Calculated properties

[r²SCAN] ZrPtSi2 (Pmma) (remark: doubtful: it includes the strain energy of another functional's geometry): E_f = -0.66 eV atom⁻¹
[PBE+D3(BJ)] alpha-TiNI (Pmmn): E_f = -1.35 eV atom⁻¹
[r²SCAN] orthorhombic CsNaK₂Cl₄ (Amm2): E_f = -2.04 eV atom⁻¹
[PBEsol+D3] defect chalcopyrite CdGa₂Se₄ (I-4): E_f = -0.61 eV atom⁻¹
[GGA-PBE] tetragonal γ-LiAlO₂: E_f = -2.72 eV atom⁻¹; vs expt.: formation enthalpy = -1190 kJ/mol, or -3.08 eV/atom (298 K, Kubaschewski's thermochemical tables)
[r²SCAN] orthorhombic Mg₃Se₂S (Cmc2₁) (remark: doubtful: it includes the strain energy of another functional's geometry): E_f = -1.53 eV atom⁻¹
[r²SCAN] TaVCN (Cm): E_f = -0.75 eV atom⁻¹
[PET-MAD-S 1.6 (machine-learned potential)] monoclinic IrSe₂ (C2/m): E_f = -0.39 eV atom⁻¹
[PET-MAD-S 1.6 (machine-learned potential)] cubic CsKPdF₆ (F-43m): E_f = -2.34 eV atom⁻¹
[GGA-PBE] baddeleyite-type NbNO (remark: doubtful: it includes the strain energy of another functional's geometry): E_f = -1.72 eV atom⁻¹
[PBE+D3(BJ)] rhombohedral BiSbSeTe₂ (R3m): E_f = -0.24 eV atom⁻¹
[GGA-PBEsol] tetragonal TiZrCN (P4/mmm): E_f = -1.36 eV atom⁻¹
[GGA-PBE] monoclinic LiAlSi₂O₆ (C2/c): E_f = -2.79 eV atom⁻¹; vs expt.: formation enthalpy = -729.2 kcal/mol (α-spodumene, 298 K)
[GGA-PBEsol] ScAl2Ru3 (P-3m1) (remark: doubtful: it includes the strain energy of another functional's geometry): E_f = -0.57 eV atom⁻¹
[GGA-PBE] hexagonal NaAu₂ (P6₃/mmc): E_f = -0.36 eV atom⁻¹
[DFT-LDA] rhombohedral In₄SeS₃ (R3m) (remark: doubtful: it includes the strain energy of another functional's geometry): E_f = -0.56 eV atom⁻¹
[MACE-MPA-0 (machine-learned potential)] HfTiCo3GeSi3 (Pm) (remark: doubtful: it relaxed to a cell whose proportions differ from the given one's by over 8%): E_f = -0.49 eV atom⁻¹
[PW91] cubic Al₃InAs₄ (P-43m): E_f = -0.45 eV atom⁻¹
[GGA-PBE] orthorhombic AlMo (Cmmm): E_f = -0.13 eV atom⁻¹
[GGA-PBEsol] hexagonal TaNb₂N₃ (P-6m2): E_f = -1.33 eV atom⁻¹
[r²SCAN] rhombohedral InAlO₃ (R3c): E_f = -2.52 eV atom⁻¹
[GGA-PBEsol] monoclinic Ta₄As₃P (C2): E_f = -0.70 eV atom⁻¹
[MACE-MPA-0 (machine-learned potential)] B1 BaS: E_f = -2.08 eV atom⁻¹; vs expt.: formation enthalpy = -460 kJ/mol (298 K)
[PET-OMAD-S (machine-learned potential)] triclinic MgZn₃Si₄N₈ (P1): E_f = -1.03 eV atom⁻¹
[GGA-PBE] cubic FeNi₂O₄ (Fd-3m) (remark: doubtful): E_f = -0.87 eV atom⁻¹
[GGA-PBEsol] tetragonal Cs₂PbCdCl₆ (P4/mmm): E_f = -1.52 eV atom⁻¹
[r²SCAN] monoclinic ScInGa₂B₄N₈ (C2) (remark: doubtful: it includes the strain energy of another functional's geometry): E_f = -0.78 eV atom⁻¹
[SevenNet-0 (machine-learned potential)] rhombohedral MgScGaO₄ (R3m): E_f = -2.73 eV atom⁻¹
[MACE-MPA-0 (machine-learned potential)] rhombohedral Ga₂O₃ (R-3): E_f = -1.93 eV atom⁻¹; vs expt.: Ga2O3 (β, C2/m): formation enthalpy = -260.3 kcal/mol, or -2.258 eV/atom (298 K)
[PET-OMAD-S (machine-learned potential)] monoclinic In₄B₂AsP₅ (Cm): E_f = -0.07 eV atom⁻¹
[GGA-PBEsol] Sc3SN2 (Immm): E_f = -2.02 eV atom⁻¹
[GGA-PBEsol] MgZnO2 (R-3m) (remark: doubtful: it includes the strain energy of another functional's geometry): E_f = -2.16 eV atom⁻¹